Compound, Space group, Case, Functional, Remark, Mean atomic volume [Å^3/atom], expt.
L12 Ni3Pt, -, "(001) biaxial strain, ε = +1.5%", MEAM (force field), -, 12.1, -
AlHg3La, I4mm, -, DFT-r2SCAN, -, 24.1, -
Hf3Ru6InGa2, Immm, -, DFT-HSE06, -, 15.6, -
VCaO2H, P4/mmm, -, BLYP, not the ground state; doubtful, 10.8, -
ordered NiSn1.25Ge0.75, P-43m, -, DFT-r2SCAN, -, 18.3, -
β-tantalum hemihydride, -, -, DFT-HSE06, -, 12.9, -
RuSc2Mg3, P4/mmm, -, DFT (LDA), -, 19.8, -
AlCuPtTa, F-43m, -, MACE-MPA-0 (machine-learned potential), -, 15.0, -
Tl2PdCl3Br, Amm2, -, LC-ωPBE+SOC, -, 32.5, -
CdPbSTe, R3m, -, DFT-PBEsol, -, 31.3, -
Na5Sn2, R-3m, -, optB86b-vdW, -, 26.8, -
Mo5NbTi2, C2/m, -, OFR2, -, 15.7, -
W3MoSe8, P-6m2, +2.4% biaxial strain in the (0001) plane, r2SCAN+rVV10, -, 21.4, -
zirconium disulphide (ZrS2), P6_3mc, +1.2% uniaxial deformation along [0001], rev-vdW-DF2, -, 23.1, -
ordered Sr2Zn0.5Cd0.5, Cmmm, -, DFT-PBEsol, -, 36.9, -
Sc3Al3P2O6, C2/m, -, r2SCAN+D3(BJ)-ATM, -, 12.6, -
D022 vanadium trialuminide, -, -, HSE03, -, 14.4, -
BiSrCaAsO6, R3, -, DFT-HSE06, -, 13.2, -
A15 triniobium germanide, -, +1.5% uniaxial deformation along [110], r2SCAN+SOC, -, 17.1, unstrained Nb3Ge (Pm-3n): volume = 17.25 Å³/atom (diffraction)
Al2GaInN4, P-42m, "(001) biaxial strain, ε = +1%", vdW-DF, -, 12.7, -
VTa5, P2/m, -, PET-OMat-S (machine-learned potential), -, 17.6, -
MgSrSSe, R3m, -, TM, -, 23.4, -
Pd3Se2, R32, at p = 2.5 GPa, DFT-r2SCAN, -, 18.5, -
CaKRbO2, I4mm, -, DFT-r2SCAN, -, 24.9, -